At the LDA level, monoclinic SrC2 shows a volume per atom of 18.0 A^3/atom. Experiment gives it a volume of 19.25 Å³/atom (diffraction). According to r2SCAN, Heusler NbRu2Al has a volume per atom of 14.7 A^3/atom. In experiments on it, the volume is 14.43 Å³/atom (diffraction). At the PBE level, Ga3AlP3As in No. 8 (+3% equibiaxial strain in (001)) shows a volume per atom of 22.4 A^3/atom. At the optB88-vdW level, CuCd in No. 221 shows a volume per atom of 16.2 A^3/atom. At the PBE+D3(BJ) level, AuSbS2 in No. 99 shows a volume per atom of 21.5 A^3/atom. At the PBE level, ScSn2BiO6 in No. 44 (external pressure of 4 GPa) shows a volume per atom of 14.6 A^3/atom. At the PBEsol level, IrPt in No. 221 shows a volume per atom of 14.9 A^3/atom. According to PET-OMAD-S (machine-learned potential), YIn4N5 in No. 71 has a volume per atom of 12.9 A^3/atom. According to r2SCAN, FeCo2NiB4 in No. 6 (external pressure of 16 GPa) has a volume per atom of 7.4 A^3/atom. According to r2SCAN, PdAu3 in I4/mmm (+1.5% uniaxial strain along [001]) has a volume per atom of 16.9 A^3/atom. According to PBE, NiMn in No. 166 has a volume per atom of 10.8 A^3/atom. Measurements on NiMn (P4/mmm) find a volume of 11.89 Å³/atom (diffraction). At the r2SCAN+SOC level, KBiTi2O6 in No. 225 shows a volume per atom of 11.8 A^3/atom. At the r2SCAN level, cubic KBH4 in No. 216 (-1% axial strain in the [110] direction) shows a volume per atom of 12.0 A^3/atom. In the lab, unstrained KBH4 (P42/nmc) shows a volume of 12.01 Å³/atom (diffraction). According to PBEsol, CoCuAl2 in No. 123 has a volume per atom of 12.1 A^3/atom. At the PBE level, Mg2CdZnO4 in No. 8 shows a volume per atom of 13.3 A^3/atom. At the PBEsol level, delafossite AgInO2 in No. 166 shows a volume per atom of 14.7 A^3/atom. Experiment gives AgInO2 (R-3m) a volume of 14.63 Å³/atom (diffraction).